DFT results

Task: estimate the PBEsol result for MoW3 [P2/m].
Answer: average DOS within approximately ±0.2 eV of the Fermi level 0.490 states/eV per atom, Fermi velocity averaged over the Fermi surface 7.416 10⁵ m/s, orientationally averaged unscreened plasma frequency 7.847 eV and direction-averaged resistivity scaling figure of merit (ρ0λ) 7.464 10⁻¹⁶ Ω m²

Q: What does SevenNet-0+D3(BJ) (machine-learned potential) give for Mg2MnHgTe4 [No. 156] (remark: not the ground state)?
A: The average volume per atom is 33 Å³ per atom.

Q: What does AM05 give for InGa [P4/mmm] (on the lattice of InSn)?
A: The average DOS within approximately ±0.2 eV of the Fermi level is 0.488 states/eV per atom.

Q: What does PBEsol give for chalcopyrite copper indium sulfide?
A: The lowest Γ-point phonon frequency excluding acoustic modes (imaginary reported as negative) is 72.38 cm-1, the Tr(κL)/3 at 300 K is 11.74 W/m-K, the κ_lat ⊥ c at 300 K is 11.52 W/m-K, the c-axis component of the lattice thermal conductivity tensor at 300 K is 12.18 W/m-K and the average κL at 300 K (isotopically pure) is 11.81 W/m-K.
When it is measured, the thermal conductivity is 0.037 W/(cm K), or 3.7 W/(m K) (chalcopyrite).

Q: What does N12 give for ZrSnO4 [P212121]?
A: The average high-frequency dielectric constant is 5.207 and the orientationally averaged refractive index in the long-wavelength limit is 2.282.

Task: estimate the MACE-MPA-0 (machine-learned potential) result for Ca3ZnO [Pm-3m].
Answer: bulk modulus B0 45 GPa

Task: estimate the SCAN result for AlInV2O8 [C2/m] (remark: doubtful: it includes the strain energy of another functional's geometry).
Answer: formation energy per atom -2.6 eV/atom

Q: What does PET-OMat-S (machine-learned potential) give for Cr3N [No. 182]?
A: The average volume per atom is 10 Å³ per atom.

Q: What does PBEsol give for In6NP4As [No. 156]?
A: The bulk modulus B0 is 69 GPa.

Task: estimate the PET-OMat-S (machine-learned potential) result for Cs2CaMgAs2 [P-4m2].
Answer: bulk modulus B0 19 GPa

Q: What does PET-OMAD-S (machine-learned potential) give for molybdenum diphosphide [No. 12] (remark: without LO-TO splitting)?
A: The maximum zone-center phonon frequency (no LO-TO splitting) is 455 cm-1.

Q: What does LDA give for 2H-NbS2 [P63/mmc] (-2.4% biaxial strain in the (0001) plane)?
A: The computed band gap is 0.0 eV.
As measured, unstrained NbS2 (P63/mmc) has a band gap of 0 eV (a metal, no gap).

Q: What does HISS give for L21 ScCo2Sn (at 10 GPa)?
A: The computed band gap is 0.0 eV.

Q: What does r2SCAN+D3(BJ) give for In2SeS [P2/m]?
A: The electron effective mass m* is 0.14 mₑ.

Q: What does r2SCAN give for Ga2AlP2As [No. 44]?
A: The average volume per atom is 21 Å³ per atom.

Q: What does HSE06 give for IrNi7 [No. 225]?
A: The average DOS within approximately ±0.2 eV of the Fermi level is 0.361 states/eV per atom, the near-EF spin polarization is -34.90 %, the polycrystalline shear modulus in the Voigt-Reuss-Hill approximation is 65.19 GPa, the Young's modulus (Voigt–Reuss–Hill average) is 173.8 GPa, the C11 is 218.1 GPa and the C12 is 151.7 GPa.

Task: estimate the PET-OMAD-S (machine-learned potential) result for TiSSe [No. 62] (remark: without LO-TO splitting).
Answer: maximum zone-center phonon frequency (no LO-TO splitting) 375 cm-1

Task: estimate the r2SCAN result for indium monosulfide [No. 58] (-3.6% biaxial strain in the (100) plane).
Answer: strain energy 13.64 meV atom⁻¹ and mean in-plane stress σ∥ (positive = tensile) -2.466 GPa

Task: estimate the r2SCAN result for TaWMoSi6 [Fmm2].
Answer: e-ph coupling constant 0.241 and electronic mean free path ℓ at 300 K 11.36 nm

Q: What does SevenNet-0 (machine-learned potential) give for ScInAu2O6 [No. 10]?
A: The lowest Γ-point phonon frequency excluding acoustic modes (imaginary reported as negative) is 61.83 cm-1.

Q: What does rVV10 give for TlCuSe [No. 129]?
A: The average volume per atom is 24 Å³ per atom.

Task: estimate the HSE06 result for Sr4O3 [P-43m].
Answer: computed band gap 0.8 eV

Task: estimate the PBEsol result for Cu6Ge2S [No. 189].
Answer: computed band gap 0.0 eV

Task: estimate the r2SCAN result for Al3As2Sb [No. 36] (remark: doubtful).
Answer: electron effective mass m* 0.33 mₑ